Task: estimate the r2SCAN+D3(BJ) result for CuGaBTe4 in I-4 (remark: doubtful: it includes the strain energy of another functional's geometry).
Answer: ΔE<sub>f</sub> -0.05 eV atom⁻¹

Q: What does PET-MAD-S 1.6 (machine-learned potential) give for Cu1 K1 S4 Y2 in No. 63?
A: The ΔE<sub>f</sub> is -1.97 eV atom⁻¹.

Task: estimate the PET-OMat-S (machine-learned potential) result for PtPdSi2 in Pmn21.
Answer: ΔE<sub>f</sub> -0.61 eV atom⁻¹

Q: What does PET-OMat-S (machine-learned potential) give for Mo1 N2 W1 in No. 156 (P3m1 site ordering, fraction of unlike pairs = 6%)?
A: The ΔE<sub>f</sub> is -0.39 eV atom⁻¹.

Q: What does revPBE give for Ge4 Nb1 Ti1 in No. 22?
A: The ΔE<sub>f</sub> is -0.32 eV atom⁻¹.

Q: What does LDA give for Fe3 In1 O6 in No. 146 (remark: doubtful: it includes the strain energy of another functional's geometry)?
A: The ΔE<sub>f</sub> is -1.56 eV atom⁻¹.

Q: What does LDA give for AgBSi in P63/mmc?
A: The ΔE<sub>f</sub> is 0.41 eV atom⁻¹.

Q: What does GGA-PBEsol give for Nb2CoCuSn2 in P3m1?
A: The ΔE<sub>f</sub> is -0.12 eV atom⁻¹.

Task: estimate the PET-OMAD-S (machine-learned potential) result for rock-salt InN in Fm-3m (started as rocksalt).
Answer: ΔE<sub>f</sub> 0.15 eV atom⁻¹
As measured, InN (wurtzite, P63mc) has a formation enthalpy of -19.3 kJ/mol.

Task: estimate the r²SCAN result for P1 Ru4 Sb1 in No. 99.
Answer: ΔE<sub>f</sub> -0.01 eV atom⁻¹

Q: What does MACE-MPA-0 (machine-learned potential) give for SrZn2As2 in P-3m1?
A: The ΔE<sub>f</sub> is -0.67 eV atom⁻¹.

Task: estimate the PET-MAD-S 1.6 (machine-learned potential) result for Al4 C5 Hf1 Zr1 in No. 160.
Answer: ΔE<sub>f</sub> -0.56 eV atom⁻¹

Task: estimate the PET-OMat-S+D3(BJ) (machine-learned potential) result for Cd1 S4 Zn3 in No. 156.
Answer: ΔE<sub>f</sub> -0.80 eV atom⁻¹

Q: What does PET-MAD-S 1.6 (machine-learned potential) give for WC-type WN?
A: The ΔE<sub>f</sub> is -0.19 eV atom⁻¹.
As measured, it has a formation enthalpy of -24.5 kJ/mol (δ, WC-type, 298 K).

Q: What does r²SCAN give for Ag2HgI4 in I-4?
A: The ΔE<sub>f</sub> is -0.47 eV atom⁻¹.

Task: estimate the GGA-PBEsol result for SnC2O6 in C222.
Answer: ΔE<sub>f</sub> -0.92 eV atom⁻¹

Task: estimate the MACE-MPA-0+D3(BJ) (machine-learned potential) result for O4 Si1 Zr1 in No. 115.
Answer: ΔE<sub>f</sub> -2.77 eV atom⁻¹
As measured, O4 Si1 Zr1 (zircon, I41/amd) has a formation enthalpy of -486 kcal/mol (298 K).

Q: What does SevenNet-l3i5 (machine-learned potential) give for Ag1 K5 Se3 in No. 189?
A: The ΔE<sub>f</sub> is -0.90 eV atom⁻¹.

Q: What does GGA-PBE give for C1 Mn3 Zn2 in No. 213?
A: The ΔE<sub>f</sub> is -0.05 eV atom⁻¹.

Q: What does rev-vdW-DF2 give for S3 Se5 Sn3 Ti1 in No. 156?
A: The ΔE<sub>f</sub> is -0.59 eV atom⁻¹.

Task: estimate the optB86b-vdW result for Sr2NbRuO6 in I4/m (remark: doubtful: it includes the strain energy of another functional's geometry).
Answer: ΔE<sub>f</sub> -2.70 eV atom⁻¹

Task: estimate the LDA result for Al1 As2 Ga1 in No. 156 (remark: doubtful: it includes the strain energy of another functional's geometry).
Answer: ΔE<sub>f</sub> -0.41 eV atom⁻¹

Q: What does LDA give for I3 In1 Tl2 in No. 65 (remark: doubtful: it includes the strain energy of another functional's geometry)?
A: The ΔE<sub>f</sub> is -0.73 eV atom⁻¹.

Task: estimate the LDA result for Mg1 O1 in No. 129.
Answer: ΔE<sub>f</sub> -2.55 eV atom⁻¹
As measured, Mg1 O1 (Fm-3m) has a formation enthalpy of -601.7 kJ/mol (298 K, Kubaschewski thermochemical tables).

Q: What does PET-OMat-S (machine-learned potential) give for Ge1 Mo1 Si3 W1 in No. 38?
A: The ΔE<sub>f</sub> is -0.29 eV atom⁻¹.

Q: What does MACE-MPA-0 (machine-learned potential) give for Cu2 Ga1 In1 O4 in No. 12?
A: The ΔE<sub>f</sub> is -1.35 eV atom⁻¹.

Task: estimate the r²SCAN result for SnCdO2 in Cm (Cm order with 33% unlike pairs) (remark: doubtful: it includes the strain energy of another functional's geometry).
Answer: ΔE<sub>f</sub> -1.27 eV atom⁻¹

Task: estimate the PBE+U result for Li2V3SeO8 in R-3m.
Answer: ΔE<sub>f</sub> -2.20 eV atom⁻¹

Task: estimate the GGA-PBE result for Hf2W2NbN5 in Cm (remark: doubtful: it includes the strain energy of another functional's geometry).
Answer: ΔE<sub>f</sub> -0.85 eV atom⁻¹

Task: estimate the GGA-PBEsol result for BiNbO4 in P-4m2.
Answer: ΔE<sub>f</sub> -1.95 eV atom⁻¹

Q: What does r²SCAN give for InGa4AsSb4 in R3m (remark: doubtful: it includes the strain energy of another functional's geometry)?
A: The ΔE<sub>f</sub> is -0.23 eV atom⁻¹.

Task: estimate the r²SCAN result for Al3 Ga2 N6 Y1 in No. 156.
Answer: ΔE<sub>f</sub> -0.95 eV atom⁻¹